CoGa2Se4 (I-4)
functional: r2SCAN
atomic volume: 24 Å^3/atom

PrZr3F15 (praseodymium zirconium fluoride) (R3m)
functional: r2SCAN
atomic volume: 14 Å^3/atom
experiment: volume 14.09 Å³/atom (293 K, diffraction)

SiO2 (C2221)
functional: r2SCAN
atomic volume: 15 Å^3/atom
experiment: volume 15.08 Å³/atom (diffraction)

Ag8SF6 (R-3)
functional: r2SCAN
atomic volume: 16 Å^3/atom

MgCrVO4 (Imma)
functional: r2SCAN+U
atomic volume: 11 Å^3/atom

KTe3O6F (R-3)
functional: r2SCAN
atomic volume: 17 Å^3/atom
experiment: volume 16.26 Å³/atom (diffraction)

BaLaCrO4 (barium lanthanum chromium oxide) (I4mm)
functional: r2SCAN+U
atomic volume: 14 Å^3/atom

Al2W3O12 (Pbcn)
functional: r2SCAN
atomic volume: 15 Å^3/atom

In2TeSe2 (I41md)
functional: r2SCAN+rVV10
atomic volume: 34 Å^3/atom

CaTa2O6 (Pm-3)
functional: r2SCAN
atomic volume: 13 Å^3/atom
experiment: CaTa2O6 (Pnma): volume 12.41 Å³/atom (diffraction)

TiGe2O6 (C2/c)
functional: r2SCAN
atomic volume: 13 Å^3/atom

Pb3Zr2TiO9 (Cm)
functional: r2SCAN
atomic volume: 14 Å^3/atom

CaY2Si2S8 (Cc)
functional: r2SCAN
atomic volume: 22 Å^3/atom

TbCl2F (C2/c)
functional: r2SCAN
atomic volume: 21 Å^3/atom

tetragonal inverse spinel SnMg2O4
functional: r2SCAN
atomic volume: 12 Å^3/atom

ordered BeTe0.6Se0.4 (I-4m2)
functional: r2SCAN
atomic volume: 20 Å^3/atom

Ni2Li3SbO6 (C2/m)
functional: r2SCAN+U
atomic volume: 9 Å^3/atom
experiment: volume 9.40 Å³/atom (298 K, diffraction)

AlSrGeH (P3m1)
functional: r2SCAN
atomic volume: 19 Å^3/atom

hexagonal BaCl2
functional: r2SCAN+rVV10
atomic volume: 29 Å^3/atom
experiment: BaCl2 (Fm-3m): volume 32.95 Å³/atom (diffraction)

La2MoO6 (lanthanum molybdenum oxide) (I-42m)
functional: r2SCAN
atomic volume: 17 Å^3/atom
experiment: volume 14.85 Å³/atom (diffraction)

O3-CrKO2
functional: r2SCAN+U
atomic volume: 12 Å^3/atom
experiment: volume 11.97 Å³/atom (diffraction)

NdEr3S6 (P21/m)
functional: r2SCAN
atomic volume: 23 Å^3/atom

AgNiGaF6 (silver nickel gallium fluoride) (P-31c)
functional: r2SCAN+U
atomic volume: 14 Å^3/atom

Tb2Ti2O7 (Fd-3m)
functional: r2SCAN
atomic volume: 12 Å^3/atom